DFT results

[r²SCAN] tetragonal RhSc2 (space group P4/mmm): formation energy = -0.69 eV per atom
[r²SCAN] orthorhombic HfSc3H8 (010) (space group Cmmm): surface energy = 1.42 J/m²
[r²SCAN] orthorhombic ZnMg2Te3 (space group Cmc2_1): net magnetic moment = 0.00 μB per atom
[r²SCAN+rVV10] triclinic MoSbS4 (space group P-1), without spin polarization: volume = 22.4 Å³ per atom
[r²SCAN+rVV10] Na2HgSn (space group P63/mmc), (0001) surface: work function = 1.80 eV
[r²SCAN] BaGe2 (space group P-3m1): shear modulus = 31 GPa, Young's modulus = 77 GPa
[r²SCAN] Nb2C (space group Pnma): formation energy = -0.59 eV per atom [lab value: Nb2C (phase not stated): formation enthalpy -45.4 kcal/mol (298 K)]
[HSE06] chalcopyrite copper gallium diselenide: theoretical band gap = 1.41 eV [lab value: band gap 1.63 eV (chalcopyrite, 298 K)]
[PBEsol] cubic PdFe2Nb3 (space group Fd-3m): volume = 14.9 Å³ per atom
[G0W0@HSE06] MgMo2O5 (space group Cmcm): least direct gap within one spin by G0W0 from HSE06 = 2.49 eV, splitting of the conduction edge between the spins by G0W0 from HSE06 = 0.00 eV, band gap by G0W0 from HSE06 = 2.45 eV, splitting of the valence edge between the spins by G0W0 from HSE06 = 0.00 eV
[r²SCAN+rVV10] Cu4(SO4)Se (space group P-1): largest atomic moment = 0.72 μB, magnetisation = 0.00 T, size of the spin polarisation at Fermi level = 0.00 %, lead of parallel spins over the best other order = -11 meV per magnetic atom
[r²SCAN] triclinic Zr2AlNi2N5 (space group P1): density = 6.01 g/cm³, energy above competing phases = 140 meV/atom, cohesive energy = 5.85 eV/atom
[r²SCAN] ZrTi3Mn4Fe4 (space group P-4m2), (112) surface: surface energy = 2.23 J/m²
[HSE06] monoclinic TiCuLa2O6 (space group P2_1/m): theoretical least direct gap = 3.08 eV, density = 6.55 g/cm³, energy above competing phases = 32 meV/atom
[r²SCAN] trigonal calcium pyroantimonate (space group P3_121): bulk modulus = 153 GPa [lab value: Ca2Sb2O7 (Imma): bulk modulus 154.6 GPa (295 K, high-pressure X-ray diffraction to 9.23 GPa)]
[r²SCAN] WReN2 (space group P-3m1): bulk modulus = 395 GPa
[HSE06] monoclinic C6Te2F12 (space group P2_1/c): theoretical band gap = 2.99 eV
[r²SCAN] rhombohedral NbTi2NiN5 (space group R3m): density = 5.51 g/cm³, energy above competing phases = 227 meV/atom, cohesive energy = 5.91 eV/atom, states at Fermi level = 0.28 per eV per atom
[r²SCAN] orthorhombic CdTeO2F2 (space group Cmcm): net magnetic moment = 0.00 μB per atom
[r²SCAN+rVV10] Cu2Fe2WS5 (space group P-1): density = 5.54 g/cm³, energy above competing phases = 72 meV/atom, cohesive energy = 4.72 eV/atom, states at Fermi level = 0.17 per eV per atom
[r²SCAN+rVV10] triclinic Cu2AgAsO4 (space group P-1): density = 6.14 g/cm³, energy above competing phases = 128 meV/atom, cohesive energy = 4.02 eV/atom, states at Fermi level = 0.19 per eV per atom
[r²SCAN] α-lead fluoride: net magnetic moment = 0.00 μB per atom
[HSEsol] cubic CsP2N3F2 (space group P4_332): formation energy = -1.49 eV per atom
[r²SCAN+rVV10] Sb2SiTe5 (space group P-3): formation energy = -0.10 eV per atom